Calculated properties

Within r²SCANh, barium metaniobate (C2/m) is found to have a calculated minimum direct band gap of 4.96 eV, a crystallographic density D<sub>x</sub> of 4.96 g/cm^3 and an energy relative to competing phases of 36 meV atom⁻¹. Experimentally, BaNb2O6 (C2221) has a band gap of 3.77 eV (powder, diffuse reflectance). Experimentally, BaNb2O6 (orthorhombic) has a density of 5.44 g/cm³ (298 K).
Within hybrid DFT (HSE06), CaBi<sub>2</sub>O<sub>4</sub> (P4<sub>2</sub>/mbc) is found to have a calculated minimum direct band gap of 3.76 eV.
Rb2GeCl4 (P21212) was studied in hybrid DFT (HSE06), where its calculated minimum direct band gap equals 4.70 eV and its calculated band gap with SOC equals 4.18 eV.
Within hybrid DFT (HSE06), LiCuAl2S4 (I-4) is found to have a calculated minimum direct band gap of 3.62 eV.
Within hybrid DFT (HSE06), CaAlRhO<sub>4</sub> (Pnma) is found to have a calculated minimum direct band gap of 3.37 eV and a calculated band gap with SOC of 3.38 eV.
Ga2TeSe (R3m) was studied in hybrid DFT (HSE06), where its calculated minimum direct band gap equals 1.20 eV and its calculated band gap with SOC equals 1.12 eV. Measurements on GaTe0.5Se0.5 (alloy, monoclinic, C2/m) find a band gap of 1.8 eV (nanostructure, photoluminescence).
Ba<sub>2</sub>PtHfO<sub>6</sub> (Fm-3m) was studied in hybrid DFT (HSE06), where its calculated minimum direct band gap equals 3.50 eV and its calculated band gap with SOC equals 3.40 eV.
PdCO<sub>3</sub> (Pnma) was studied in r²SCAN+rVV10, where its calculated minimum direct band gap equals 0.55 eV and its calculated band gap with SOC equals 0.27 eV.
Within hybrid DFT (HSE06), Ir<sub>3</sub>Si<sub>7</sub> (Im-3m) is found to have a calculated minimum direct band gap of 1.00 eV.
Within hybrid DFT (HSE06), pyrochlore Sn<sub>2</sub>Ta<sub>2</sub>O<sub>7</sub> is found to have a calculated minimum direct band gap of 2.46 eV.
Cr<sub>2</sub>SnF<sub>8</sub> (P2/c) was studied in hybrid DFT (HSE06), where its calculated minimum direct band gap equals 4.29 eV.
Within r²SCAN+U+rVV10, Cr2Br3Cl3 (R3) is found to have a calculated minimum direct band gap of 2.28 eV.